{"formula": "Hf₂ZrCN", "sg": "R3m, #160", "case": "-1.5% biaxial strain in the (0001) plane", "xc": "SCAN", "V/N [Å³ per atom]": 14.2}
{"formula": "Ag-Cu-In compound Ag₂CuIn", "sg": "P3m1, #156", "case": "at 5 GPa", "xc": "PET-MAD-S 1.6 (machine-learned potential)", "V/N [Å³ per atom]": 16.5}
{"formula": "GeSi2N4", "sg": "Cc", "xc": "GFN1-xTB (tight binding)", "V/N [Å³ per atom]": 10.9}
{"formula": "MnNbAs₂ (manganese niobium arsenide)", "sg": "P-3m1, #164", "case": "-2% biaxial strain in the (0001) plane", "xc": "PBEsol", "V/N [Å³ per atom]": 15.5}
{"formula": "BaTiO₃ (barium titanium oxide)", "sg": "Amm2, #38", "case": "+1% uniaxial strain along [010]", "xc": "SevenNet-0 (machine-learned potential)", "V/N [Å³ per atom]": 13.7, "experimental value": "unstrained BaTiO3 (Amm2): volume = 12.87 Å³/atom (diffraction)"}
{"formula": "HfTaMoSi₆ (hafnium tantalum molybdenum silicide)", "sg": "P2, #3", "case": "+1.2% biaxial strain in the (100) plane", "xc": "PBEsol", "V/N [Å³ per atom]": 14.7}
{"formula": "NbSi5C6", "sg": "P3m1", "xc": "GFN1-xTB (tight binding)", "V/N [Å³ per atom]": 11.7}
{"formula": "LiNbO₃ (lithium niobium oxide)", "sg": "C2/m, #12", "xc": "SevenNet-l3i5 (machine-learned potential)", "V/N [Å³ per atom]": 12.9, "experimental value": "LiNbO3 (R3c): volume = 10.63 Å³/atom (293 K, diffraction)"}
{"formula": "Ba₂NbZrO₆ (barium niobium zirconium oxide)", "sg": "P4/mmm, #123", "xc": "PBE", "V/N [Å³ per atom]": 14.6}
{"formula": "GaBNAs", "sg": "P3m1, #156", "xc": "rev-vdW-DF2", "V/N [Å³ per atom]": 14.2}
{"formula": "InGaAlSb₃ (indium gallium aluminum antimonide)", "sg": "P3m1, #156", "xc": "PBEsol", "V/N [Å³ per atom]": 30.8}
{"formula": "V-Ni compound V₂Ni", "sg": "Fm-3m, #225", "case": "at 6 GPa", "xc": "PBE", "V/N [Å³ per atom]": 14.0}
{"formula": "Pb₃ZnTaP₄ (lead zinc tantalum phosphide)", "sg": "P-43m, #215", "case": "at 8 GPa", "xc": "PET-OMat-S (machine-learned potential)", "V/N [Å³ per atom]": 24.8}
{"formula": "Ni3Ga2Sb2", "sg": "C2/m", "xc": "PET-OMat-S (machine-learned potential)", "V/N [Å³ per atom]": 17.0}
{"formula": "LuYO₃ (lutetium yttrium oxide)", "sg": "P6₃/mmc, #194", "xc": "r2SCAN", "V/N [Å³ per atom]": 14.9}
{"formula": "Pt3Al", "sg": "Pm-3m", "xc": "r2SCAN", "V/N [Å³ per atom]": 14.7}
{"formula": "TaW", "sg": "Cmmm", "case": "+3% uniaxial strain along [010]", "xc": "SevenNet-0 (machine-learned potential)", "V/N [Å³ per atom]": 17.2}
{"formula": "TaW₂MoP₄ (tantalum tungsten molybdenum phosphide)", "sg": "Pmm2, #25", "case": "+1% uniaxial strain along [100]", "xc": "SevenNet-0 (machine-learned potential)", "V/N [Å³ per atom]": 14.9}
{"formula": "SnSi₆C₇", "sg": "R3m, #160", "case": "-1.5% uniaxial strain along [0001]", "xc": "PBEsol", "V/N [Å³ per atom]": 11.0}
{"formula": "rutile RhO₂", "xc": "MACE-MPA-0 (machine-learned potential)", "V/N [Å³ per atom]": 10.9}
{"formula": "W-Nb compound WNb", "sg": "Pm-3m, #221", "case": "at 4 GPa", "xc": "LDA", "V/N [Å³ per atom]": 15.8}
{"formula": "W2MoO9", "sg": "Cmmm", "xc": "PET-MAD-S 1.6 (machine-learned potential)", "V/N [Å³ per atom]": 14.9}
{"formula": "Ba2TiSnO6", "sg": "Fm-3m", "case": "-0.8% biaxial strain in the (001) plane", "xc": "rigid-ion Morse (force field)", "V/N [Å³ per atom]": 13.3}
{"formula": "wurtzite InSb", "sg": "P63mc", "case": "-0.75% uniaxial strain along [1-100]", "xc": "PET-OMAD-S (machine-learned potential)", "V/N [Å³ per atom]": 34.5, "experimental value": "unstrained InSb (F-43m): volume = 33.85 Å³/atom (diffraction)"}
{"formula": "Ta-Mn-Co-Al compound TaMnCoAl", "sg": "F-43m, #216", "xc": "PBE", "V/N [Å³ per atom]": 13.2}
{"formula": "TiSSe", "sg": "P3m1", "xc": "LDA", "V/N [Å³ per atom]": 18.6}
{"formula": "hexagonal Li₃P", "sg": "P6₃/mmc, #194", "case": "+1% biaxial strain in the (0001) plane", "xc": "revPBE+D3(BJ)", "V/N [Å³ per atom]": 13.2, "experimental value": "unstrained Li3P (P63/mmc): volume = 14.63 Å³/atom (167 K, diffraction)"}
{"formula": "K₃Cl₂Br", "sg": "P-6m2, #187", "case": "P-6m2 order with 19% unlike pairs", "xc": "MACE-MPA-0+D3(BJ) (machine-learned potential)", "V/N [Å³ per atom]": 32.7}
{"formula": "alpha-Zr", "sg": "P63/mmc", "xc": "PET-OMAD-S (machine-learned potential)", "V/N [Å³ per atom]": 22.5, "experimental value": "volume = 23.28 Å³/atom (diffraction)"}
{"formula": "Zr₃Ti₃C₂N₄", "sg": "Cm, #8", "case": "+3% uniaxial strain along [010]", "xc": "PET-MAD-S 1.6 (machine-learned potential)", "V/N [Å³ per atom]": 11.3}
{"formula": "BiTiO₃ (bismuth titanium oxide)", "sg": "Pm-3m, #221", "case": "at 8 GPa", "xc": "SevenNet-l3i5 (machine-learned potential)", "V/N [Å³ per atom]": 11.8}
{"formula": "KNbO₃ (potassium niobium oxide)", "sg": "Pm-3m, #221", "case": "-1.2% uniaxial strain along [111]", "xc": "PBEsol", "V/N [Å³ per atom]": 12.6, "experimental value": "unstrained KNbO3 (P4mm): volume = 12.98 Å³/atom (diffraction)"}